Within r2SCAN+rVV10, BaEuI4 (C2/c) is found to have a m_e* of 2.10 m₀.
Sr2Al6O11 (Pnnm) was studied in r²SCAN, where its m_e* equals 0.45 m₀.
C20H16N4O16Pr2 (P-1) was studied in r2SCAN+rVV10, where its m_e* equals 7.20 m₀.
Y2AgBiO6 (R3) was studied in r²SCAN, where its m_e* equals 0.56 m₀.
Within r2SCAN+rVV10, C11H11N3 (C2) is found to have a m_e* of 4.40 m₀.
Within r2SCAN+U, CsCeCr2O8 (C2/m) is found to have a m_e* of 2.80 m₀.
ZnFe3O(PO4)3 (P2_1/m) was studied in r2SCAN+U, where its m_e* equals 12.00 m₀.
Within r2SCAN+U, Ni4Ta2O9 (P-3c1) is found to have a m_e* of 12.00 m₀.
HgWO4 (C2/c) was studied in r²SCAN, where its m_e* equals 0.80 m₀.
MnInSn2S5 (P2_1) was studied in r2SCAN+rVV10, where its m_e* equals 2.40 m₀.
Experiment gives Cu2O (Pn-3m) an electron mass of 1 m_e (cuprite, single crystal, 1.2 K, magneto-absorption up to 32 T with exciton level fit). Cu2O (Pn-3m) was studied in r²SCAN, where its m_e* equals 0.95 m₀.
lithium antimonate (Pnna) was studied in r²SCAN, where its m_e* equals 0.44 m₀.